DD-r²SCANH predicts that triclinic BiNiAsO5 [P-1] has a calculated largest energy gap near the Fermi level of 4.768 eV, a calculated highest occupied to lowest unoccupied eigenvalue gap of 4.768 eV and a maximum spin magnetic moment on a single atom of 1.772 μ_B.
HSE06 predicts that a P-on-O substitution in orthorhombic H2MnOCl2 [Pnma] (12.5% P-doped) has a calculated largest energy gap near the Fermi level of 2.755 eV, a calculated highest occupied to lowest unoccupied eigenvalue gap of 2.755 eV and a net spin magnetisation per cell of 39 μ_B.
r2SCAN predicts that a Cl-on-Se substitution in trigonal SnCd2S2Se [P3m1] (1/4 substitution) has a calculated largest energy gap near the Fermi level of 0.381 eV and a calculated highest occupied to lowest unoccupied eigenvalue gap of 0.000 eV.
GAM predicts that an Ag-on-Cu substitution in monoclinic Al2Cu2Se3Te [C2] (12.5% Ag-doped) has a calculated largest energy gap near the Fermi level of 1.234 eV and a calculated highest occupied to lowest unoccupied eigenvalue gap of 1.234 eV.
HSE06 predicts that a neutral Cd vacancy in CdSnSiO5 [C2/c] (48-atom cell) has a calculated largest energy gap near the Fermi level of 1.855 eV, a calculated highest occupied to lowest unoccupied eigenvalue gap of 1.649 eV, a net spin magnetisation per cell of 2 μ_B and a maximum spin magnetic moment on a single atom of 0.873 μ_B.
HSE06 gives an Ir-on-Ge substitution (site 3 of 3) in triclinic CaGe2O5 (1/8 substitution) a calculated largest energy gap near the Fermi level of 2.380 eV, a calculated highest occupied to lowest unoccupied eigenvalue gap of 2.380 eV, a net spin magnetisation per cell of 1 μ_B and a maximum spin magnetic moment on a single atom of 0.456 μ_B.
HSE06+D3(BJ) predicts that monoclinic Hf3Se4Te2 [C2/m] has a calculated largest energy gap near the Fermi level of 0.478 eV and a calculated highest occupied to lowest unoccupied eigenvalue gap of 0.478 eV.
LDA predicts that neutral antisite Cd on the Pb sublattice in trigonal CdPb2Se2Te [P-3m1] (24-atom supercell) has a calculated largest energy gap near the Fermi level of 0.228 eV and a calculated highest occupied to lowest unoccupied eigenvalue gap of 0.228 eV.
PBEsol predicts that Ti substituting for Sn in Hf2SnGeO8 [Cmm2] (1 in 4) has a calculated largest energy gap near the Fermi level of 2.345 eV and a calculated highest occupied to lowest unoccupied eigenvalue gap of 2.345 eV.
HSE06 predicts that neutral antisite Zn on the Be sublattice (site 1 of 3) in rhombohedral Zn3CdBe3S7 [R3m] (42-atom supercell) has a calculated largest energy gap near the Fermi level of 2.997 eV and a calculated highest occupied to lowest unoccupied eigenvalue gap of 2.997 eV.
r²SCAN+D3(BJ)-ATM gives an As-on-N substitution (site 1 of 4) in monoclinic TaBa2N3 [C2/c] (1/12 substitution) a calculated largest energy gap near the Fermi level of 1.986 eV and a calculated highest occupied to lowest unoccupied eigenvalue gap of 1.986 eV.
HSE06 gives a neutral vacant Ag site in orthorhombic TiCrAgS4 [I2_12_12_1] (28-atom supercell) (remark: doubtful: the moment doesn't fit the electron count, so bands are partly filled on this k-mesh) a calculated largest energy gap near the Fermi level of 0.663 eV, a calculated highest occupied to lowest unoccupied eigenvalue gap of 0.000 eV, a net spin magnetisation per cell of 12 μ_B and a maximum spin magnetic moment on a single atom of 3.005 μ_B.
HSEsol predicts that a Se-on-Cl substitution in trigonal OsAgKCl6 [P312] (1/18 substitution) has a calculated largest energy gap near the Fermi level of 1.437 eV, a net spin magnetisation per cell of 5 μ_B and a maximum spin magnetic moment on a single atom of 1.567 μ_B.
HSE06 predicts that Si substituting for As in B4PAsSb2 [Pmm2] (1 in 8) has a calculated largest energy gap near the Fermi level of 0.812 eV and a calculated highest occupied to lowest unoccupied eigenvalue gap of 0.000 eV.
HSE06 gives a Se-on-P substitution in hexagonal ZnKP [P6_3/mmc] (1/8 substitution) a calculated largest energy gap near the Fermi level of 1.166 eV and a calculated highest occupied to lowest unoccupied eigenvalue gap of 0.000 eV.
Measurements on undoped CdGeAs2 (I-42d) find a band gap of 0.57 eV. HSE12s predicts that a Be-on-Cd substitution in chalcopyrite CdGeAs2 [I-42d] (1/8 substitution) has a calculated largest energy gap near the Fermi level of 0.734 eV and a calculated highest occupied to lowest unoccupied eigenvalue gap of 0.734 eV.
SOGGA gives a Sb-on-S substitution (site 4 of 4) in rhombohedral Cd5MgS6 [R3] (4.17% Sb-doped) a calculated largest energy gap near the Fermi level of 0.812 eV and a calculated highest occupied to lowest unoccupied eigenvalue gap of 0.000 eV.
HSE06 predicts that monoclinic HfSc2SiO7 [Cm] has a calculated largest energy gap near the Fermi level of 6.413 eV and a calculated highest occupied to lowest unoccupied eigenvalue gap of 6.413 eV.
PBEsol gives a neutral vacant Zn site in tetragonal ordered Cd0.2Zn0.8Te [I-4] (30-atom supercell) a calculated largest energy gap near the Fermi level of 1.150 eV and a calculated highest occupied to lowest unoccupied eigenvalue gap of 0.000 eV.
HSE06 predicts that an Er-on-In substitution in wolframite-type VInO4 (1/4 substitution) has a calculated largest energy gap near the Fermi level of 3.234 eV, a calculated highest occupied to lowest unoccupied eigenvalue gap of 3.234 eV, a net spin magnetisation per cell of 3 μ_B and a maximum spin magnetic moment on a single atom of 2.957 μ_B.
PBEsol gives the neutral K self-interstitial in monoclinic AuNa3K2O4 [C2/m] (30-atom supercell) a calculated largest energy gap near the Fermi level of 1.574 eV and a calculated highest occupied to lowest unoccupied eigenvalue gap of 0.000 eV.
DD-RSH-CAM gives neutral antisite Se on the Sb sublattice (site 1 of 2) in triclinic K2Sb2SeTe3 [P1] (32-atom supercell) (remark: doubtful) a calculated largest energy gap near the Fermi level of 0.883 eV.
SOGGA11 predicts that a neutral H interstitial in BrCl [Cmcm] (32-atom cell) has a calculated largest energy gap near the Fermi level of 1.121 eV and a calculated highest occupied to lowest unoccupied eigenvalue gap of 0.233 eV.
HISS gives Mg3Cd4ZnO8 [Pmm2] a calculated largest energy gap near the Fermi level of 2.936 eV and a calculated highest occupied to lowest unoccupied eigenvalue gap of 2.936 eV.
r²SCANh gives trigonal Zn5Hg3S5Se3 [P3m1] a calculated largest energy gap near the Fermi level of 0.720 eV and a calculated highest occupied to lowest unoccupied eigenvalue gap of 0.720 eV.
As measured, undoped MgSiO3 (enstatite, Pbca) has a band gap of 8.8 eV (300 K, normal-incidence specular reflectance). PBEsol predicts that a Zn-on-Mg substitution in MgSiO3 ilmenite (1/8 substitution) has a calculated largest energy gap near the Fermi level of 5.492 eV and a calculated highest occupied to lowest unoccupied eigenvalue gap of 5.492 eV.
r2SCAN gives a neutral vacant N site (next to 2 Al and 3 Mg) in monoclinic AlInMg3N4 [Cc] (36-atom supercell) a calculated largest energy gap near the Fermi level of 1.679 eV and a calculated highest occupied to lowest unoccupied eigenvalue gap of 0.000 eV.
HSE06 predicts that MgCd3SSe3 [Cm] has a calculated largest energy gap near the Fermi level of 2.020 eV and a calculated highest occupied to lowest unoccupied eigenvalue gap of 2.020 eV.
TPSS gives a Te-on-Sb substitution (site 3 of 4) in rhombohedral Al8PAs3Sb4 [R3m] (8.33% Te-doped) a calculated largest energy gap near the Fermi level of 0.620 eV and a calculated highest occupied to lowest unoccupied eigenvalue gap of 0.000 eV.
DD-PBE0 gives a neutral H interstitial in SrGeP2O8 [C2/c] (48-atom cell) (remark: doubtful) a calculated largest energy gap near the Fermi level of 3.617 eV.
HSE06 predicts that Ta substituting for Nb in NbPO5 [P4/nmm] (1 in 4) has a calculated largest energy gap near the Fermi level of 4.864 eV and a calculated highest occupied to lowest unoccupied eigenvalue gap of 4.864 eV.
vdW-DF-cx predicts that a Ga-on-In substitution in monoclinic ordered In0.4Al0.6Sb [Cm] (1/6 substitution) has a calculated largest energy gap near the Fermi level of 0.641 eV and a calculated highest occupied to lowest unoccupied eigenvalue gap of 0.641 eV.